| crystal | symmetry | system | experiment | theory | remark | ionisation energy [eV] |
|---|---|---|---|---|---|---|
| ZrSnO3 | #148 | two-dimensional structure, N = 2 layers | - | DFT-HSE06 | - | 5.49 |
| orthorhombic AgCsCl2 | - | (001) surface, 8.3 Å thick layer | - | DFT-PBEsol | - | 5.41 |
| alpha-PbO2-type MgF2 | - | (010) surface, 11.1 Å thick layer | - | DFT-PBEsol | - | 8.60 |
| CsO | #64 | (110) surface, 15.9 Å thick layer | - | DFT-HSE06 | - | 2.61 |
| InSbSe | #6 | two-dimensional structure, N = 4 layers | - | HSE06+D3 | doubtful | 4.15 |
| HfIn2Se3 | #11 | two-dimensional structure, 1 layer thick | - | rVV10 | - | 4.28 |
| Ni2Ge3O8 | #12 | (100) surface, 9.4 Å thick layer | - | r2SCAN+rVV10 | - | 5.65 |
| BiAlS2 | #166 | (11-20) surface, 7.0 Å thick layer | - | mBEEF | - | 4.91 |
| LaTeO4F | C2/m | (110) surface, 11.8 Å film | - | HISS | - | 10.82 |
| PdTeI2 | P21/m | sheet, 1 layer | - | optB88-vdW | - | 5.85 |
| Bi4Sb2Se4Te5 | #8 | two-dimensional structure, N = 2 layers | - | TASK | doubtful | 5.14 |
| Ca5SrSe6 | #12 | (010) surface, 6.3 Å thick layer | - | DFT-r2SCAN | - | 4.19 |
| Sn3Hf2Se10 | #12 | two-dimensional structure, N = 2 layers | - | r2SCAN+D3(BJ) | - | 6.15 |
| anticotunnite Li2O | - | (001) surface, 5.8 Å thick layer | - | DFT-HSE06 | - | 4.48 |
| SnGe2 | #141 | (001) surface, 13.5 Å film with H-terminated surfaces | - | DFT-PBEsol | - | 4.45 |
| ZnMg2Te3 | #9 | (010) surface, 13.4 Å thick layer | - | DFT-r2SCAN | - | 5.95 |
| MgCuP | F-43m | (110) surface, 4.1 Å film | - | DFT-HSE06 | - | 3.91 |
| AlGaAsSb | #26 | (010) surface, 14.4 Å thick layer | - | DFT-r2SCAN | - | 4.82 |
| Cu2CdGeSeTe3 | Cm | (010) surface, 8.5 Å film | - | DFT-r2SCAN | - | 5.19 |
| GeS | R3m | (11-20) surface, 5.6 Å film | GeS (orthorhombic layered, Pnma): ionisation energy 5.74 eV (XPS) | HSE06@PBE | - | 4.85 |
| Pb2SeTe | #141 | (001) surface, 9.4 Å thick layer | - | HISS | - | 4.80 |
| Cu2Ca2AsSb | #187 | (11-20) surface, 8.6 Å thick layer | - | DFT-r2SCAN | - | 4.01 |
| AlSCl | P3m1 | sheet, 2 layers | - | SG4 | doubtful | 7.65 |
| HgMgTe2 | #31 | (100) surface, 11.5 Å thick layer | - | DFT-r2SCAN | - | 5.55 |
| W2ZrO8 | #164 | two-dimensional structure, 1 layer thick | - | DFT (LDA) | - | 9.06 |
| 2H delafossite AlCuO2 | - | (10-10) surface, 4.9 Å thick layer | - | r2SCAN+D3(BJ) | - | 4.78 |
| SbSeCl | R-3m | sheet, 3 layers | - | r2SCAN+D4 | doubtful | 6.51 |
| PdFr2Br6 | #225 | (111) surface, 6.2 Å thick layer | - | DFT-HSE06 | - | 6.84 |
| Cs2Sb | Pnma | (100) surface, 16.0 Å film | - | DFT-r2SCAN | - | 1.29 |
| cotunnite HfO2 | Pnma | (010) surface, 4.9 Å film | - | DFT-r2SCAN | - | 7.79 |
| CsO3Br | #160 | (11-20) surface, 9.7 Å thick layer | - | DFT-r2SCAN | - | 6.87 |
| TaKO3 | #148 | (11-20) surface, 5.4 Å thick layer | - | rev-vdW-DF2 | - | 6.02 |